Simulation summary

PBEsol run on LaIrSi₃ (lanthanum iridium silicide) (I4mm) finished: volume = 17.8 Å³ per atom; vs experiment: volume = 17.99 Å³/atom (diffraction)
PBE run on WMo (P4/mmm) finished: volume = 16.0 Å³ per atom
MACE-MPA-0 (machine-learned potential) run on Sr₂NbTiO₆ (strontium niobium titanium oxide) (P4/mmm) finished: volume = 13.0 Å³ per atom
r2SCAN run on HfTiSi₄ (hafnium titanium silicide) (C2/m) finished: volume = 15.2 Å³ per atom